CuAu-ordered CuInS2 (No. 115) (under biaxial strain of +1% in the (001) plane) was studied in LDA, where its atomic volume equals 21 Å3/atom. Experimentally, unstrained CuInS2 (I-42d) has a volume of 21.04 Å³/atom (diffraction). ordered Mg0.2Zn0.8Se0.2Te0.8 (No. 44) (-1.2% uniaxial strain parallel to [001]) was studied in MACE-MPA-0 (machine-learned potential), where its atomic volume equals 29 Å3/atom. Within r2SCAN, Hf1 Pt1 S8 Ti2 (No. 156) is found to have a m_h* (harmonic average over directions) of 1.357 mₑ. Within r2SCAN, Br2 Cl1 In1 (No. 1) (remark: doubtful: it includes the strain energy of another functional's geometry) is found to have a formation energy of -1.2 eV atom⁻¹. Within PBEsol, ordered TiPtSn0.75Si0.25 (No. 25) is found to have a calculated E_g of 0.8 eV. Ag1 Li1 (No. 166) was studied in HSE06 (remark: doubtful: it includes the strain energy of another functional's geometry), where its formation energy equals -0.1 eV atom⁻¹. TiAlC (P4/nmm) was studied in r2SCAN, where its ρ_0λ along c equals 8.393 10⁻¹⁶ Ω m². Within r2SCAN, LuTaAs2 (P63/mmc) is found to have a minimum optical phonon frequency ω_min at the Γ point (imaginary modes negative) of 63.84 cm-1. As1 Bi1 In3 P1 (No. 44) (lattice fixed to that of In3PAsSb) was studied in r2SCAN, where its mean distance to the closest neighbouring atom equals 2.643 Å and its average distance from the Bi site to its 4 nearest neighbors equals 2.826 Å. Within HSE06, Cu2 Hg1 Se2 Sn1 Te2 (No. 42) (remark: doubtful) is found to have a calculated E_g of 0.2 eV. Ag1 Ba2 Zn3 (No. 166) was studied in SevenNet-l3i5 (machine-learned potential), where its elastic stiffness coefficient c44 equals 14.20 GPa, its Poisson's ratio ν_H in the Hill approximation equals 0.357, its polycrystalline P-wave velocity equals 2.755 km s⁻¹, its transverse sound velocity v_t of the polycrystalline aggregate equals 1.299 km s⁻¹ and its θ_D from elastic constants equals 146.9 K. Within TM, Au1 C2 Sc1 (No. 38) (lattice fixed to that of ScNiC2) is found to have a calculated E_g of 0.0 eV. Within PET-OMat-S+D3(BJ) (machine-learned potential), ordered Hg0.25Mg0.75Se0.75Te0.25 (No. 156) (remark: without LO-TO splitting) is found to have a highest phonon wavenumber at q = 0 (without LO–TO splitting) of 287 cm-1. Ge2 Sn1 (No. 141) was studied in LDA, where its density of states N(E) averaged over approximately E_F ± 0.2 eV equals 0.092 states/eV per atom. Within PBEsol, Al3 Ir2 Pd1 (No. 123) (lattice fixed to that of Ir2PdGa3) is found to have a ρ_ph(300 K) in the ab plane of 7.157 μΩ·cm, a c-axis resistivity due to electron-phonon scattering at room temperature of 5.933 μΩ·cm, a λ_ep of 0.264 and an electronic mean free path at room temperature of 33.14 nm. Within AM05, C1 V2 (No. 164) is found to have an atomic volume of 11 Å3/atom. In the lab, C1 V2 (Pbcn) shows a volume of 10.99 Å³/atom (diffraction). Within SCAN, Ta2CrRu (P4/mmm) is found to have a calculated E_g of 0.0 eV. ordered Co2Al2Si0.5Ge0.5 (No. 12) was studied in LDA (remark: doubtful: it includes the strain energy of another functional's geometry), where its formation energy equals -0.6 eV atom⁻¹. Within GW (G₀W₀@r2SCAN), α-PtO2 (No. 186) (under biaxial strain of +1% in the (0001) plane) is found to have a calculated smallest valence-to-conduction band gap at the same k-point of 3.270 eV. BaIrNiAs2 (I-4m2) was studied in SevenNet-0 (machine-learned potential), where its elastic stiffness coefficient c44 equals 15.40 GPa, its Poisson's ratio ν_H in the Hill approximation equals 0.370, its polycrystalline P-wave velocity equals 3.230 km s⁻¹, its transverse sound velocity v_t of the polycrystalline aggregate equals 1.467 km s⁻¹ and its θ_D from elastic constants equals 177.5 K. F2 H1 Li3 (No. 71) was studied in SevenNet-0 (machine-learned potential), where its minimum optical phonon frequency ω_min at the Γ point (imaginary modes negative) equals 183.8 cm-1. Within SevenNet-0 (machine-learned potential), Br1 Cs1 F2 (No. 58) (under biaxial strain of +0.5% in the (010) plane) (remark: doubtful: it relaxed to a cell whose proportions differ from the given one's by over 8%) is found to have an atomic volume of 29 Å3/atom. Sr4Zn2SbAsBi2 (Cm) was studied in HSE06, where its calculated E_g equals 0.6 eV. Within r2SCAN, Ag1 Cd1 Pt1 Zn1 (No. 99) is found to have a ρ_ph(300 K) in the ab plane of 8.074 μΩ·cm, a c-axis resistivity due to electron-phonon scattering at room temperature of 7.974 μΩ·cm, a λ_ep of 0.344 and an electronic mean free path at room temperature of 14.56 nm. Hf4 Rh1 Zn1 (No. 123) (under biaxial strain of +3% in the (001) plane) was studied in HSE06, where its density of states N(E) averaged over approximately E_F ± 0.2 eV equals 0.418 states/eV per atom, its strain energy equals 19.22 meV atom⁻¹ and its avg. in-plane stress (+ = tension) equals 5.657 GPa. Al3 Nb1 Ta2 Ti3 W3 (No. 35) was studied in PBEsol, where its polycrystalline P-wave velocity equals 5.088 km s⁻¹, its transverse sound velocity v_t of the polycrystalline aggregate equals 2.655 km s⁻¹ and its θ_D from elastic constants equals 349.9 K. Within revPBE0, ordered Sr3Si0.5Ge0.5O (No. 44) (at 2 GPa) is found to have an atomic volume of 25 Å3/atom. Au1 Cu2 (No. 71) (lattice fixed to that of Pd2Au) was studied in AM05, where its density of states N(E) averaged over approximately E_F ± 0.2 eV equals 0.317 states/eV per atom and its mean carrier speed at the Fermi energy equals 9.389 10⁵ m/s. Within AM05, SrZn2Al2 (Fmmm) is found to have an atomic volume of 20 Å3/atom. Within HSE06, Br1 Cs1 H2 Sn1 (No. 8) is found to have a transverse sound velocity v_t of the polycrystalline aggregate of 0.997 km s⁻¹ and a θ_D from elastic constants of 106.0 K. C1 Ge9 Sn2 (No. 156) was studied in GFN1-xTB (tight binding) (remark: without LO-TO splitting), where its highest phonon wavenumber at q = 0 (without LO–TO splitting) equals 532 cm-1. Within vdW-DF, Lu2 Te3 (No. 11) is found to have a formation energy of -1.4 eV atom⁻¹.